compound  symmetry  system  method  remark  result  lab value
Mg4Zn3CdIn4  P-43m  -  DFT-r2SCAN  -  formation energy per atom -0.08 eV/atom  -
TiPtS2Se2  P-3m1  -  r2SCAN+D3(BJ)  without LO-TO splitting  ω_max(Γ) 350 cm^-1  -
Mg2ZnO3  P4/nmm  +3% [100] uniaxial strain  PET-OMat-S (machine-learned potential)  -  atomic volume 10.0 A^3/atom  -
In3GaAsSb3  Pm  -  MACE-MPA-0 (machine-learned potential)  without LO-TO splitting  ω_max(Γ) 203 cm^-1  -
KGaGeBrCl5  P1  -  HSE12s  -  calculated bandgap energy 3.79 eV  -
TiTaAgC  R3m  -  DFT-PBEsol  -  formation energy per atom -0.44 eV/atom  -
TiVRu2Si4  P4/mmm  -  DFT-PBEsol  -  density of states N(E) averaged over approximately E_F ± 0.2 eV 0.591 states/eV per atom; Voigt–Reuss–Hill shear modulus 63.53 GPa; modulus of elasticity (Hill average) 173.0 GPa; second-order elastic constant C11 307.9 GPa; second-order elastic constant C12 165.9 GPa; second-order elastic constant C13 154.0 GPa  -
Sn2NiF6  P-3  -  rVV10+SOC  -  net magnetization 0.22 μ_B/atom  -
Ti2Mo2GeSi  P4mm  -  DFT-PBEsol  -  atomic volume 15.4 A^3/atom  -
RuO2  P42/mnm  -  DFT (LDA)  -  atomic volume 10.1 A^3/atom  volume 10.45 Å³/atom (diffraction)
K2AuBr2Cl2  Cmmm  -1.5% biaxial strain parallel to (001), zero out-of-plane strain  PET-OMAD-S (machine-learned potential)  -  minimum optical phonon frequency ω_min at the Γ point (imaginary modes negative) 50.95 cm^-1  -
Na2Au2SnPbO4  C2  -  SevenNet-l3i5 (machine-learned potential)  doubtful: it relaxed to a cell whose proportions differ from the given one's by over 8%  atomic volume 16.1 A^3/atom  -
CsRbKAt3  C2/m  -  DFT-HSE06  -  atomic volume 55.9 A^3/atom  -
Ta2WMoN4  Pmm2  -  DFT-r2SCAN  -  calculated bandgap energy 0.00 eV  -
Sc2Si  P-3m1  -  optPBE-vdW  -  atomic volume 24.7 A^3/atom  -
Cs3K2AgSb2  R-3m  biaxial ε_∥ = -1.5%, (0001) plane  r2SCAN+SOC  -  atomic volume 40.8 A^3/atom  -
HfCo2Au  P4/mmm  -  DFT-HSE06  -  calculated bandgap energy 0.00 eV  -
MgCuZnCdSe4  I-4  under 4 GPa  GAM  -  atomic volume 24.6 A^3/atom  -
La6Tl4AlGa  C2/m  -  DFT (LDA)  -  calculated bandgap energy 0.00 eV  -
NiRhCo8  P4/m  -  DFT-HSE06  doubtful: the cells may be in different spin or electronic states, so their differences needn't come from the stated change  atomic volume 12.1 A^3/atom  -
Al3BAs3Sb  P3m1  -  MACE-MPA-0 (machine-learned potential)  -  Voigt–Reuss–Hill shear modulus 29.36 GPa; modulus of elasticity (Hill average) 77.67 GPa; second-order elastic constant C11 107.0 GPa; second-order elastic constant C12 55.75 GPa; second-order elastic constant C13 45.51 GPa; second-order elastic constant C33 155.5 GPa  -
ZnN6  C2  -  DFT-r2SCAN  -  hole effective mass (harmonic mean over directions) 1.752 mₑ  -
Y2Ir2Cu  Immm  -4.5% [010] uniaxial strain  WC  -  density of states N(E) averaged over approximately E_F ± 0.2 eV 0.698 states/eV per atom  -
CaZn2Ge2  Fmmm  -  DFT-HSE06  -  calculated bandgap energy 0.00 eV  -
ScPt2Zn3  Cmmm  -  WC  -  calculated bandgap energy 0.00 eV  -
NaLiNb2O4  P-6m2  (2,2) superlattice  DFT-PBEsol  -  m_e* 1.39 mₑ  -
Tl2GeCl5Br  I4mm  -  MVS  -  hole effective mass (harmonic mean over directions) 0.868 mₑ  -
BaAgAuS2  Cmme  -  DFT-r2SCAN  -  atomic volume 23.4 A^3/atom  -
RbNaMgCl4  I4mm  -  DFT-r2SCAN  -  minimum optical phonon frequency ω_min at the Γ point (imaginary modes negative) -70.45 cm^-1; mean high-frequency relative permittivity 2.475; directionally averaged long-wavelength refractive index 1.573; extraordinary minus ordinary refractive index -0.008  -
NaRb2TlCl6  R-3  -  DFT-r2SCAN  -  formation energy per atom -1.72 eV/atom  -
CsAlH4  F-43m  -  PET-OMAD-S (machine-learned potential)  -  minimum optical phonon frequency ω_min at the Γ point (imaginary modes negative) 101.7 cm^-1  -
Be2ZnHgS4  P-42m  +1% biaxial strain parallel to (001), zero out-of-plane strain  DFT (LDA)  -  calculated bandgap energy 1.80 eV  -